Task: estimate the PBE result for rhombohedral Li6TeO6 in R-3.
Answer: lattice parameter a 8.143 Å, c 7.226 Å, crystallographic density D_x 3.184 g/cm³, average nearest-neighbor distance ⟨d_NN⟩ 1.943 Å and shortest interatomic distance 1.941 Å
When it is measured, a = 7.92, c = 6.964 Å (diffraction).

Task: estimate the PBE result for cubic YNi2 in Fd-3m.
Answer: ΔE_f -0.42 eV per atom